Benchmark for C2H13NO12Se2U (P-1)

Volume. Calculations give 10.17 Å³/atom with r2SCAN+rVV10. Experiment gives 10.96 Å³/atom (293 K, diffraction).